3R-tungsten disulfide
functional: HSE06@PBE
calculated energy band gap: 1.47 eV
experiment: optical gap = 2.07 eV (3R)

WMoB (P3m1, trigonal), cell parameters taken from WMoC
functional: GGA-PBEsol
basal-plane resistivity due to electron-phonon scattering at 300 K: 12.97 μΩ-cm
c-axis electron-phonon resistivity at 300 K: 7.947 μΩ-cm
electron-phonon coupling constant λ: 0.324
300 K electron mean free path: 10.05 nm

GaBNAs (P-6m2, hexagonal), +0.5% (0001) biaxial strain
functional: PBE+D3(BJ)
unit-cell parameter a: 3.310 Å
lattice constant c: 6.679 Å
mass density: 4.440 g/cm³
avg. NN distance rNN: 1.911 Å
shortest center-to-vertex distance in the N coordination polyhedron: 1.911 Å
maximum distance from N to its first-shell neighbors: 1.911 Å

zinc-blende InP (F-43m), -2.25% uniaxial strain along [001]
functional: revPBE
calculated smallest direct gap: 0.338 eV
experiment: unstrained InP (cubic (-43m), F-43m): band gap = 1.35 eV

gamma-TiCu (P4/nmm, tetragonal)
functional: GGA-PBEsol
atomic volume: 13.8 A^3/atom
experiment: volume = 14.22 Å³/atom (diffraction)

2H-SiC (P63mc), started as wurtzite
functional: RPBE
calculated energy band gap: 2.37 eV
experiment: band gap = 3.2 eV (2H)

fluorite-type AuGa2, +1.5% (001) biaxial strain
functional: GGA-PBEsol
remark: doubtful
E_strain: 2.301 meV/atom

vacancy-ordered double perovskite cesium hexachloroplatinate
functional: r²SCAN
isotropic Poisson ratio (VRH): 0.262
speed of sound (longitudinal, polycrystalline): 2.346 km s⁻¹
transverse acoustic velocity vT in polycrystalline form: 1.331 km s⁻¹
Debye temperature ΘD from the average sound velocity: 141.1 K